{"formula": "ZrTiO4", "sg": "I41/amd", "case": "+1.5% biaxial strain in the (100) plane", "xc": "GGA-PBE", "volume [Å³/atom]": 12.8}
{"formula": "NbSn3O8", "sg": "R-3m", "case": "under 2.5 GPa pressure", "xc": "GGA-PBE", "volume [Å³/atom]": 11.5}
{"formula": "HfNbC2", "sg": "P4/mmm", "case": "+4.5% biaxial strain in the (001) plane", "xc": "GGA-PBE", "volume [Å³/atom]": 12.6}
{"formula": "rhombohedral Sb", "sg": "R-3m", "xc": "GGA-PBE", "volume [Å³/atom]": 32.4, "measured": "volume = 30.20 Å³/atom (diffraction)"}
{"formula": "beta-Sn3N4", "sg": "P63/m", "case": "started as P63/m", "xc": "GGA-PBE", "volume [Å³/atom]": 17.2}
{"formula": "Pb2HfSnO6", "sg": "Pmm2", "case": "+3.6% biaxial strain in the (001) plane", "xc": "GGA-PBEsol", "volume [Å³/atom]": 14.6}
{"formula": "wurtzite InAs", "xc": "SevenNet-l3i5 (machine-learned potential)", "volume [Å³/atom]": 29.6, "measured": "InAs (F-43m): volume = 27.79 Å³/atom (diffraction)"}
{"formula": "Bi4S3Te3", "sg": "R3m", "xc": "PBE+D3(BJ)", "volume [Å³/atom]": 29.2}
{"formula": "LuTaO4", "sg": "Pc", "xc": "GGA-PBEsol", "volume [Å³/atom]": 12.0, "measured": "LuTaO4 (P2/c): volume = 11.92 Å³/atom (diffraction)"}
{"formula": "La2O2Te", "sg": "I4/mmm", "case": "-2% equibiaxial strain in (001)", "xc": "PET-OMat-S (machine-learned potential)", "volume [Å³/atom]": 22.1, "measured": "unstrained La2O2Te (I4/mmm): volume = 22.26 Å³/atom (diffraction)"}
{"formula": "MgAl2TiO6", "sg": "P4/mmm", "xc": "r²SCAN", "volume [Å³/atom]": 9.3}
{"formula": "Li3As", "sg": "P63/mmc", "xc": "GGA-PBEsol", "volume [Å³/atom]": 16.0, "measured": "volume = 16.27 Å³/atom (diffraction)"}
{"formula": "SnMoSe4", "sg": "P2/m", "xc": "r2SCAN+rVV10", "volume [Å³/atom]": 23.8}
{"formula": "K2TeOF4", "sg": "Cmcm", "xc": "GGA-PBEsol", "volume [Å³/atom]": 18.0, "measured": "volume = 17.95 Å³/atom (diffraction)"}
{"formula": "MnFe2Ni9", "sg": "P4/mmm", "case": "+0.75% equibiaxial strain in (001)", "xc": "MACE-MPA-0 (machine-learned potential)", "volume [Å³/atom]": 11.3}
{"formula": "InGaSTe", "sg": "Pmn21", "case": "+1.5% uniaxial strain along [100]", "xc": "PET-OMAD-S (machine-learned potential)", "volume [Å³/atom]": 25.3}
{"formula": "LaOH", "sg": "Fddd", "xc": "MACE-MPA-0 (machine-learned potential)", "volume [Å³/atom]": 17.2}
{"formula": "K2HCl", "sg": "P4/mbm", "xc": "PET-OMAD-S (machine-learned potential)", "volume [Å³/atom]": 23.9}
{"formula": "Sb2Te3", "sg": "R-3m", "case": "-1% equibiaxial strain in (0001)", "xc": "PET-MAD-S 1.6+D3(BJ) (machine-learned potential)", "volume [Å³/atom]": 32.5, "measured": "unstrained Sb2Te3 (R-3m): volume = 31.24 Å³/atom (diffraction)"}
{"formula": "ZrNiSi2", "sg": "Pmn21", "case": "+0.5% equibiaxial strain in (001)", "xc": "MACE-MPA-0 (machine-learned potential)", "volume [Å³/atom]": 14.3}
{"formula": "YSn2Pb", "sg": "P4/mmm", "xc": "LDA", "volume [Å³/atom]": 25.0}
{"formula": "B2 MnHg", "case": "+1.5% equibiaxial strain in (111)", "xc": "MACE-MPA-0 (machine-learned potential)", "volume [Å³/atom]": 18.7, "measured": "unstrained MnHg (Pm-3m): volume = 18.38 Å³/atom (diffraction)"}
{"formula": "Cr2NbMoN4", "sg": "P3m1", "case": "+0.5% equibiaxial strain in (0001)", "xc": "GGA-PBEsol", "volume [Å³/atom]": 9.1}
{"formula": "ordered Cd0.5Zn0.5Ga2O4", "sg": "F-43m", "case": "uniaxially strained by +3% along [001]", "xc": "GFN1-xTB (tight binding)", "volume [Å³/atom]": 12.0}